DFT results

Calculations on a sheet of TaNbWS6 (Cm) (2 layers) with PBE+D3(BJ) yield an electron affinity of 5.8 eV.

Calculations on W₃Mo (#65) with LDA yield a lattice constant a of 3.136 Å, a lattice constant b of 4.446 Å, a lattice constant c of 8.849 Å, a density of 17.43 g/cm³, a mean distance to the nearest neighbour of 2.709 Å and a shortest distance between two atoms of 2.706 Å.

Calculations on an isolated sheet of WSSe (#164) (2-layer) with r2SCAN+D3(BJ) yield a cleavage energy of 0.5 J/m2.

With PBE, we obtain for a neutral Sc-on-In antisite in Sc3In2N5 (C2/m) (30-atom cell) a mean outward shift of the defect site's first shell of neighbours of -0.053 Å and a largest shift of a host atom of 0.088 Å.

With PBEsol, we obtain for a (112̄0)-oriented O3-LiMoO₂ surface (film 8.3 angstroms in thickness) a surface energy of 1.8 J/m2.

Calculations on InGa₂AlSb₃As (#8) with PBE yield a formation energy of -0.2 eV/atom.

Calculations on the (100) surface of Te (Cmmm) (11.3 Å film) with r²SCAN (remark: doubtful: it includes the strain energy of another functional's geometry) yield a surface energy of 0.2 J/m2.

With WC, we obtain for an isolated sheet of MoTe₂ an electron affinity of 3.8 eV.

With PBEsol, we obtain for a (100)-oriented VWN₂ surface (#44) (film 5.6 angstroms in thickness) a surface energy of 3.0 J/m2.

Calculations on a (010)-oriented Fe₂SiP surface (#26) (film 11.8 angstroms in thickness) with PBE (remark: doubtful) yield a work function of 3.9 eV.

With LDA, we obtain for a (100)-oriented tetragonal rutile VO₂ surface (film 11.3 angstroms in thickness) a work function of 5.7 eV. When VO2 (P21/c) is measured, the work function is 4.81 eV.

With r²SCAN, we obtain for a (112̄0)-oriented MgZnSSe surface (#160) (film 6.0 angstroms in thickness) an electron affinity of 3.1 eV.

Calculations on an isolated sheet of BaBiS₂F with HSE06@PBE yield an electron affinity of 4.4 eV.

Calculations on LiFeVO₄ (#63) with PBEsol yield a volume of 10 Å³/atom.

Calculations on FeNiTe₂ (#164) with optB86b-vdW (remark: doubtful: it includes the strain energy of another functional's geometry) yield a formation energy of 0.0 eV/atom.

With AM05, we obtain for F incorporated on the O sublattice (F(O)) (4-fold site) in Sr₂RuHfO₆ (#87) (with 8.33% fluorine) a net spin moment of the cell of 2.904 μB and a largest spin moment on one atom of 0.820 μB.

Calculations on orthorhombic PdSi with PBE yield a volume of 15 Å³/atom. In the lab, it shows a volume of 14.51 Å³/atom (diffraction).

With revTPSS, we obtain for Na₃PS₂Se₂ (#4) (remark: doubtful: it includes the strain energy of another functional's geometry) a formation energy of -0.9 eV/atom.

Calculations on a neutral Al vacancy (site 1 of 2) in In2AlAs3 (P3m1) (48-atom cell, from the pure elements) with SevenNet-0 (machine-learned potential) yield a formation energy of 2.4 eV.

Calculations on rock-salt TaC (Fm-3m) with PBEsol yield a density of states within about 0.4 eV of the Fermi level of 0.307 states/eV per atom.

With HSE06, we obtain for a (010)-oriented Nb₂WVO₈ surface (#35) (film 10.2 angstroms in thickness) (remark: not the ground state) a calculated band gap of 0.0 eV.

Calculations on a neutral P vacancy (V(P)) (next to 6 Ti) in TiWCP (#187) (simulation box of 32 atoms) with PBE yield a mean outward shift of the defect site's first shell of neighbours of 0.033 Å and a largest shift of a host atom of 0.035 Å.

With r²SCAN, we obtain for ScGaY₂N₄ (#6) an electron effective mass of 0.39 m_e.

Calculations on a (001)-cut slab of FeCo₂ (~8 Å thick ({0001} of the parent hexagonal lattice)) with r²SCAN yield a work function of 5.0 eV.